## spinel CdCr2Se4 [Fd-3m, #227]
SCAN results
lattice parameter a: 10.781 Å
measured: a = 10.721 Å (spinel)

## Ruddlesden-Popper Ba2ZrS4
revPBE+D3 results
formation energy: -2.0 eV atom⁻¹

## cooperite (PtS)
GGA-PBEsol results
average volume per atom: 18 Å3/atom
measured: volume 18.36 Å³/atom (diffraction)

## Sc5Ga3 [P63/mcm, #193]
revTPSS results
average volume per atom: 21 Å3/atom

## witherite (BaCO3) [Pnma]
r²SCANh results
theoretical energy gap: 6.0 eV

## α-Mn2SiO4
r²SCAN+D4 results
bulk modulus B: 133 GPa
measured: bulk modulus 128 GPa (300 K, isothermal, isotropic average)

## CeAl2 [Fd-3m, #227]
r²SCAN+rVV10 results
atomization energy per atom: 4.44 eV atom⁻¹

## Ba3ThSe7 [Imm2, #44]
LDA results
formation energy: -1.7 eV atom⁻¹